DFT results

- CuS2 (space group Pa-3), -3% uniaxial strain along [111]: r²SCAN density of states within about 0.4 eV of the Fermi level 0.494 states/eV per atom, energy relative to the unstrained cell 6.059 meV/atom, uniaxial stress, positive in tension -3.874 GPa
- orthorhombic NbPt<sub>2</sub>Ta<sub>3</sub> (space group #26): PET-OMat-S (machine-learned potential) volume 17.6 Å³/atom
- monoclinic Hf<sub>3</sub>Ti<sub>4</sub>N<sub>7</sub> (space group #12): r²SCAN density of states within about 0.4 eV of the Fermi level 0.401 states/eV per atom
- rhombohedral CuAlTi<sub>2</sub>O<sub>6</sub> (space group #146), -1.5% biaxial strain in the (0001) plane: r²SCAN energy relative to the unstrained cell 6.347 meV/atom, mean in-plane stress, positive in tension -7.069 GPa
- willemite-II silicon nitride: PBE+D4 (remark: doubtful: it includes the strain energy of another functional's geometry) energy of formation -1.17 eV/atom; vs experiment: Si3N4 (β, P63): formation enthalpy -827.8 kJ/mol
- rhombohedral SnZnO<sub>2</sub> (space group #160): MACE-MPA-0 (machine-learned potential) (remark: without LO-TO splitting) top optical phonon 515 cm-1
- orthorhombic AgNiPO<sub>4</sub> (space group #62): r²SCAN net moment 0.00 μB/atom
- cubic LaPb<sub>3</sub> (space group #221), on the lattice of LaIn3: GGA-PBE Drude plasma energy (mean over directions) 6.728 eV, resistivity times mean free path, ρλ (mean over directions) 10.33 10⁻¹⁶ Ω m²
- rhombohedral zinc tin nitride (ZnSnN<sub>2</sub>) (space group #160), +2% biaxial strain in the (0001) plane, other dimensions held: LDA energy relative to the unstrained cell 11.91 meV/atom, mean in-plane stress, positive in tension 7.025 GPa
- orthorhombic bismuth antimonate (BiSbO<sub>4</sub>) (space group #65), +0.8% uniaxial strain along [010]: GW (G₀W₀@PBE) calculated smallest direct gap 2.743 eV
- monoclinic Ni<sub>4</sub>SiGe<sub>3</sub> (space group #6): revPBE calculated band gap 0.00 eV
- α-calcium digermanide: LDA volume 22.3 Å³/atom
- gallium(II) telluride (GaTe), isolated sheet: GGA-PBE electron affinity 3.87 eV
- rhombohedral Mg<sub>3</sub>Zn<sub>2</sub>O<sub>5</sub> (space group #166), -3% biaxial strain in the (0001) plane: rigid-ion Morse (force field) volume 8.9 Å³/atom
- trigonal SnGeSi<sub>4</sub> (space group #156), +0.75% uniaxial strain along [1-100]: GGA-PBE energy relative to the unstrained cell 0.503 meV/atom, uniaxial stress, positive in tension 0.922 GPa
- rhombohedral ZrSn<sub>3</sub>S<sub>8</sub> (space group #166): HSE03 calculated band gap 1.30 eV
- Co2PdNi2 (space group R-3m), -1% biaxial strain in the (0001) plane: GGA-PBEsol net moment 1.00 μB/atom
- CrTi3ZrN5 (space group I4mm): r²SCAN density of states within about 0.2 eV of the Fermi level 0.352 states/eV per atom, spin polarisation near the Fermi level -7.10 %, largest spin moment on one atom 2.280 μB
- orthorhombic Ag<sub>3</sub>In<sub>3</sub>Sb<sub>2</sub> (space group #25): MACE-MPA-0 (machine-learned potential) lowest optical phonon at the zone centre (negative if imaginary) 19.51 cm⁻¹
- In3GaPAs3 (space group Pm), +1.2% biaxial strain in the (100) plane: GGA-PBEsol lattice constant a 5.855 Å, lattice constant b 4.240 Å, lattice constant c 16.98 Å, density 5.279 g/cm³, mean distance to the nearest neighbour 2.525 Å, shortest distance from In to its first shell of neighbours 2.543 Å
- AlBN2 (space group R3m): r²SCAN mean electron mass 0.42 m_e
- B3 silver(I) bromide: vdW-DF-C09 volume 28.6 Å³/atom; vs experiment: AgBr (Fm-3m): volume 24.07 Å³/atom (diffraction)
- NiPt (space group R-3m), +1% biaxial strain in the (0001) plane: GGA-PBE lattice constant a 2.741 Å, lattice constant c 12.66 Å, density 15.35 g/cm³, mean distance to the nearest neighbour 2.638 Å, shortest distance from Ni to its first shell of neighbours 2.638 Å, longest distance from Ni to its first shell of neighbours 2.741 Å
- monoclinic In<sub>2</sub>Ga<sub>3</sub>As<sub>5</sub> (space group #5): PBE+D3 volume 25.9 Å³/atom